crystal, space group, system, method, remark, result, experiment
bismuth trifluoride (BiF3), Cmcm, "(001) facet, 10.9 Å film", PET-MAD-S 1.6 (machine-learned potential), -, surface energy 0.44 J/m², -
Fe4Pt5 (110) surface, I4/mmm, 11.4 Å film, r2SCAN, -, work function 4.77 eV, -
MoCoNi, P3m1, -, PBEsol+DMFT, -, largest lasting moment of a d shell in the paramagnet 0.428 μB; largest instantaneous moment of a d shell 1.749 μB; mass enhancement of the quasiparticles 1.664, -
LiYbPb, -, "(11-20) surface slab, about 10 Å thick, with Au for the outermost Li", HSE06, doubtful: this k-mesh is coarse for a metal, work function 3.95 eV, -
copper metasilicate (CuSiO3), Pmma, "Ca replacing Cu, 1 in 8", r2SCAN+D3(BJ), not the ground state, substitution energy -5.01 eV, -
Pt3Ag7, -, "(110) surface slab, about 9 Å thick ({111} on the underlying cubic axes), with Au for the outermost Ag", BEEF-vdW, -, work function 5.45 eV, -
Hf3Si2, -, "(101) surface slab, about 8 Å thick, with Ta for the outermost Hf", vdW-DF3-opt2, -, density of states within about 0.2 eV of the Fermi level 0.729 states/eV per atom, -
Hf2Ti2Se5Te3, Pm, "freestanding sheet, 2 layers", r2SCAN+D3(BJ), -, calculated band gap 0.00 eV, -
Sc2Rh5B2Si, P4/mbm, "Ge substituting for Si, 1 in 4", r2SCAN, -, lattice constant a 9.111 Å; lattice constant c 3.117 Å; mean distance from the doped site to its 8 nearest neighbours 2.602 Å; change in volume per atom 0.522 %, -
WCu4Al3, P4/mmm, "(110) surface, 7.8 Å film", PBEsol, -, density of states within about 0.2 eV of the Fermi level 0.251 states/eV per atom, -
Mg2Pt4Pd2B, I4/mmm, "(101) surface, 18.6 Å film", v2-sregTM, -, density of states within about 0.2 eV of the Fermi level 0.491 states/eV per atom, -
Sc6Sn2N (111) surface, Fm-3m, 20.5 Å film, PBEsol, -, surface energy 1.25 J/m², -
NbMo3Se4Te4, P3m1, "In substituting for Mo (next to 6 Se), 1 in 9", MS0, doubtful: it includes the strain energy of another functional's geometry, substitution energy 3.16 eV, -
BaTiO3, C2/m, "(001) surface, 12.1 Å film", HSE06, -, calculated smallest direct gap 5.205 eV, "bulk BaTiO3 (P4mm): smallest direct gap 3.05 eV (298 K, optical absorption)"
delafossite CuGaO2, R-3m, -, r2SCAN+D3(BJ)-ATM, -, energy of formation -1.52 eV per atom, -
2H β-gallium selenide, -, -, vdW-DF3-opt1, -, calculated widest gap near the Fermi level 0.791 eV; calculated gap between filled and empty levels 0.791 eV, band gap 2.0 eV
Fr2TeS2, Cmc2_1, -, r2SCAN, -, calculated band gap 1.54 eV, -
Cs5Nb2S4Cl9, Immm, "Ti substituting for Nb, 1 in 4", r2SCAN+rVV10, -, substitution energy -0.42 eV, -
BSe, P-3m1, "sheet, 3 layers", EV93, -, mean electron mass 0.37 electron masses, -
Sc3In2Al, P4/mmm, "neutral Sc-on-In antisite, 24-atom cell", HSE12, -, density of states within about 0.4 eV of the Fermi level 0.516 states/eV per atom, -
CoIr3, Pm-3m, -, PBEsol+SOC, -, density of states within about 0.4 eV of the Fermi level 1.377 states/eV per atom, -
Zr2PtPdAl2, P-6m2, -, TM, -, density of states within about 0.4 eV of the Fermi level 0.647 states/eV per atom, -
TiNbVIr, F-43m, "(110) surface, 10.9 Å film", LDA, -, density of states within about 0.2 eV of the Fermi level 0.962 states/eV per atom, -
keithconnite (Pd20Te7), -, "S replacing Te (12-fold site), 1 in 14", PBEsol, -, lattice constant a 11.78 Å; lattice constant c 11.15 Å; mean distance from the doped site to its 12 nearest neighbours 2.827 Å; change in volume per atom -0.704 %, -
MgRu2Ge2, P4/mbm, "Fe replacing Ru, 1 in 12", BEEF-vdW, doubtful: it includes the strain energy of another functional's geometry, substitution energy 0.67 eV, -
ordered ZrS0.5Se1.5, Pmn2_1, -, r2SCAN+D3(BJ), -, energy of formation -1.64 eV per atom, -
Cu2MoO5, C2/m, -, PBEsol, "doubtful: the moment doesn't fit the electron count, so bands are partly filled on this k-mesh", density of states within about 0.4 eV of the Fermi level 0.342 states/eV per atom; spin polarisation near the Fermi level -17.64 %; largest spin moment on one atom 0.404 μB, -
ordered Sn0.75Si0.25O2, Immm, "Bi replacing Sn (site 1 of 2), 1 in 9", PBEsol, -, calculated widest gap near the Fermi level 0.528 eV; calculated gap between filled and empty levels 0.000 eV, -
Rb2MnHgCl6, Fm-3m, -, HSE06, not the ground state, largest spin moment on one atom 4.598 μB, -
Ti2Ru, Cmcm, -, BEEF-vdW, doubtful: it includes the strain energy of another functional's geometry, energy of formation -0.52 eV per atom, -
ScCuSe2 (11-20) surface, P3m1, 15.5 Å film, HISS, -, electron affinity 3.50 eV, -
PdAg2, Pnma, "neutral Ag monovacancy (site 1 of 2), 36-atom cell, Pd-rich", SOGGA, doubtful: it includes the strain energy of another functional's geometry, defect formation energy 1.50 eV, -